Simulation summary

formula; space group; theory; remark; result; expt.
tetragonal CaPd2P2; P4/nmm, tetragonal; r2SCAN meta-GGA; -; "λ_dip (reflectance) 400 nm; reflectance R(λ_dip) 26 %"; -
Pa; I4/mmm; r2SCAN meta-GGA; metallic, and in good metals electrons carry most of the heat; "Pugh's ratio B/G 2.15; longitudinal sound velocity v_L 3.22 km/s; transverse sound velocity 1.72 km/s; average acoustic velocity 1.93 km/s; characteristic Debye temperature Θ 197 K; minimum lattice contribution to the thermal conductivity 0.44 W/(m K)"; Debye temperature 185 K (compiled low-temperature limit)
Li2PbZrF8; I-4; HSE06 hybrid DFT; -; computed band gap 6.7 eV; -
Y2RuIr; P4/mmm; r2SCAN meta-GGA; -; "minimum yttrium–ruthenium bond distance d_min 2.94 Å; minimum yttrium–iridium bond distance d_min 2.96 Å"; -